We ran SOGGA11 on a neutral thallium-on-barium antisite defect (Tl(Ba)) in Ba2TlNbO6 (R-3, No. 148) (30-atom host supercell) (remark: doubtful: the moment doesn't fit the electron count, so bands are partly filled on this k-mesh) and found that its calculated width of the largest electronic gap close to E_F is 1.130 eV and its calculated energy separation between the highest filled and lowest empty states is 0.000 eV.
When a sheet of C3NH5Br is calculated with sX-LDA, the calculated width of the largest electronic gap close to E_F is 4.875 eV and the calculated energy separation between the highest filled and lowest empty states is 4.875 eV.
When Y substituting for Zr in Mg2HfZrN4 (P2/m) (1 in 4) is calculated with GGA-PBEsol, the calculated width of the largest electronic gap close to E_F is 1.160 eV and the calculated energy separation between the highest filled and lowest empty states is 0.000 eV.
When fluorine-site chlorine (Cl(F)) (site 1 of 6) in MgScAg2F7 (Imm2, No. 44) (1 out of 28) is calculated with DD-RSH-CAM, the calculated width of the largest electronic gap close to E_F is 7.051 eV and the calculated energy separation between the highest filled and lowest empty states is 7.051 eV.
When N substituting for O (site 8 of 8) in MgCd3Zn4O8 (Pm) (1 in 16) is calculated with HSE, the calculated width of the largest electronic gap close to E_F is 1.598 eV, the calculated energy separation between the highest filled and lowest empty states is 1.598 eV, the net spin magnetisation per cell is 1 μB and the maximum spin magnetic moment on a single atom is 0.650 μB.
We ran GGA-PBEsol on Te substituting for Cl in a sheet of MnSn2O2Cl2 (1 in 10) (remark: not the ground state) and found that its calculated width of the largest electronic gap close to E_F is 0.487 eV and its calculated energy separation between the highest filled and lowest empty states is 0.000 eV.
When a neutral cadmium-on-tin antisite defect (Cd(Sn)) (site 2 of 3) in CdSn3O4 (P2_1/m, No. 11) (32-atom host supercell) is calculated with HSE, the calculated width of the largest electronic gap close to E_F is 0.894 eV and the calculated energy separation between the highest filled and lowest empty states is 0.894 eV.
When cadmium-site germanium (Ge(Cd)) in cadmium cyanamide (R-3m, No. 166) (1 out of 16) is calculated with r2SCAN+rVV10, the calculated width of the largest electronic gap close to E_F is 2.488 eV and the calculated energy separation between the highest filled and lowest empty states is 2.488 eV.
When Te substituting for Sb (8-fold site) in RaSrCdSb2 (Cmc21) (1 in 12) is calculated with HSE, the calculated width of the largest electronic gap close to E_F is 0.856 eV and the calculated energy separation between the highest filled and lowest empty states is 0.000 eV.
When ScZn3GaO6 (R3m, No. 160) is calculated with LDA, the calculated width of the largest electronic gap close to E_F is 1.571 eV and the calculated energy separation between the highest filled and lowest empty states is 1.571 eV.
We ran SCAN0 on copper(I) tetrabromoaluminate (P-42c, No. 112) and found that its calculated width of the largest electronic gap close to E_F is 4.903 eV and its calculated energy separation between the highest filled and lowest empty states is 4.903 eV. In the lab, CuAlBr4 (P-42c) shows an optical gap of 4.39 eV (powder, diffuse reflectance onset).
When Ni substituting for Ga in GaS (R-3m) (1 in 14) is calculated with HSE (remark: doubtful), the calculated width of the largest electronic gap close to E_F is 0.955 eV. Measurements on GaS (3-layer polytype, R-3m) find a band gap of 2.55 eV (film, room-temperature photoluminescence).